DFT results

Q: What does PBE+D3(BJ) give for cubic CsCl (cesium chloride) [#225] (at the lattice parameters of RbCl)?
A: The calculated minimum vertical band gap is 5.106 eV.
Measurements on unstrained CsCl (Pm-3m) find a band gap of 8.2 eV.

Task: estimate the GGA-PBE result for tetragonal NiAgCu₂ intermetallic [#123] (remark: doubtful).
Answer: near-Fermi-level density of states (DOS, window half-width ≈ 0.2 eV) 0.527 states/eV per atom and average v_F 4.907 10⁵ m/s

Task: estimate the GGA-PBEsol result for tetragonal ClLaTe [#129] (ε_[110] = -2.4%, uniaxial).
Answer: calculated band gap 0.36 eV

Q: What does GGA-PBE give for monoclinic ordered Sn₀.₂₅Si₀.₂₅Ge₀.₅ [#6] ([001], [010] shear strain component = +4.5%)?
A: The nearest-neighbor distance averaged over all atoms is 2.484 Å, the distance from tin to the closest atom in its first coordination shell is 2.623 Å and the largest Sn–ligand distance in the first coordination shell is 2.701 Å.

Q: What does PET-OMat-S (machine-learned potential) give for VS2 [P-3m1] (remark: doubtful: it includes the strain energy of another functional's geometry)?
A: The E_form is -0.85 eV/atom.

Task: estimate the GGA-PBEsol result for cubic Ti₃Ge (titanium germanide) [#223].
Answer: average volume per atom 15.5 Å³ per atom

Q: What does HSE06@PBE give for Y2Ge2O5 [P-3m1]?
A: The calculated minimum vertical band gap is 1.790 eV.

Task: estimate the rev-vdW-DF2 result for trigonal AlAs₃B₂ [#156] (remark: doubtful: the average over energy may be far from the value at the Fermi level itself, and can even change the other way).
Answer: near-Fermi-level density of states (DOS, window half-width ≈ 0.4 eV) 0.229 states/eV per atom

Task: estimate the GGA-PBEsol result for orthorhombic ordered Sn₀.₅Ge₀.₂₅Si₀.₂₅O₂ [#35].
Answer: CBM effective mass 0.23 m₀

Q: What does r²SCAN give for rhombohedral Ag₂SnWO₆ (silver tin tungsten oxide) [#148]?
A: The average volume per atom is 12.1 Å³ per atom.

Q: What does r²SCAN give for orthorhombic Li₂NiO₂?
A: The average volume per atom is 9.2 Å³ per atom.
In experiments on it, the volume is 9.39 Å³/atom (diffraction).

Task: estimate the PBE+rVV10L result for a two-dimensional structure of NbSbSe₄.
Answer: near-Fermi-level density of states (DOS, window half-width ≈ 0.2 eV) 0.207 states/eV per atom